Simulation summary

- VSb₂Se₄ in C2/m, no. 12, v_V⁰ (site 2 of 2), 28 atoms per supercell: r²SCAN+rVV10 mean outward NN displacement Δr around the defect 0.110 Å, maximum host-atom displacement Δr_max 0.213 Å
- Pt₂BiSe₃ in R-3m, no. 166, Sn_Bi, substituted fraction x = 1/4: rVV10 mean density of states in a window of roughly ±0.4 eV centred on E_F 0.456 states/eV per atom
- orthorhombic silicon diselenide, Ru_Si, substituted fraction x = 1/12: optPBE-vdW (remark: doubtful: it includes the strain energy of another functional's geometry) substitutional energy 2.04 eV
- PdZnIn4 in P4/mmm, Al substituting for In, 1 in 16: optB88-vdW mean density of states in a window of roughly ±0.4 eV centred on E_F 0.334 states/eV per atom
- FeSi-type osmium monosilicide: HSE theoretical E_g 1.17 eV; vs measured: band gap 0.34 eV (direct)
- Zr₄P₃S in R-3m, no. 166, V_P⁰ (site 2 of 2), 32 atoms per supercell: r²SCAN mean outward NN displacement Δr around the defect 0.159 Å, maximum host-atom displacement Δr_max 0.202 Å
- cotunnite lead chloride, (001) surface, slab thickness = 5.0 Å: GGA-PBEsol specific surface energy 0.25 J/m²
- Cr₂TiHf₂N₅ in Imm2, no. 44: r²SCAN E_form -1.49 eV per atom
- yttrium niobate in P2/c, no. 13, (010) surface, slab thickness = 16.2 Å: GGA-PBEsol electron affinity (EA) 4.01 eV
- TaNbW₂ in P4/mmm, no. 123: r²SCAN cell parameter a 3.225 Å, c 6.461 Å
- Co₄Ni₅ in I4/mmm, no. 139, (100) surface, slab thickness = 11.0 Å: r²SCAN+rVV10 total magnetic moment per atom 1.25 Bohr magnetons per atom
- Ga₃AlAs₄ in P-4m2, no. 115, Si_Ga (site 1 of 2), 16.7% Si substitution: HSE (remark: doubtful: differences from other cells or methods may come from unequal k-meshes, smearings or other settings) theoretical largest E_g near the Fermi energy 1.262 eV; vs measured: Ga0.75Al0.25As (alloy, F-43m): band gap 1.81 eV (film, 300 K, direct, reflectivity)
- V₂WSi₂, (100)-oriented film, around 10 Å in thickness, indices relative to the ordered structure's axes, outermost V exchanged for Ta: r²SCAN mean density of states in a window of roughly ±0.2 eV centred on E_F 0.599 states/eV per atom
- Ba₃Lu₄O₉ in R3, no. 146: MACE-MPA-0 (machine-learned potential) volume per atom 16.4 Å³ per atom; vs measured: volume 16.24 Å³/atom (diffraction)
- Ga₇AlP₂As₆ in R3m, no. 160, In_Ga (site 4 of 7), substituted fraction x = 1/21: r²SCAN+D3(BJ)-ATM+SOC (remark: doubtful: it includes the strain energy of another functional's geometry) substitutional energy 0.22 eV
- potassium bismuth sulfide in P-3m1, no. 164, (10-10) surface, slab thickness = 7.0 Å: HSE theoretical E_g 2.48 eV; vs measured: bulk KBiS2 (R-3m): band gap 1.55 eV (powder, diffuse reflectance)